DFT results

We ran r²SCAN+rVV10 on KSc2Sb2 (space group I4/mmm) (remark: the magnetic order is undecided) and found that its total magnetic moment per atom is 0.00 μB/atom.
We ran HSE06 on orthorhombic Ga3CsTe4 (space group Pbam) and found that its calculated bandgap is 1.46 eV.
In the lab, As2O3 (P21/c) shows a band gap of 4.0 eV (monoclinic). We ran r²SCAN+D4 on claudetite I (arsenious oxide) and found that its calculated bandgap is 4.27 eV.
Experimentally, Cd (P63/mmc) has a volume of 21.59 Å³/atom (diffraction). We ran r²SCAN+rVV10 on hcp Cd (space group P63/mmc) (no spin) and found that its cell volume per atom is 21.4 Å³/atom.